How well do first-principles methods describe C12H22Au2Cl6F4P2 (C2/m)?

Volume: calculated: r²SCAN+rVV10 12.08 Å³/atom | experiment: 12.70 Å³/atom (178 K, diffraction)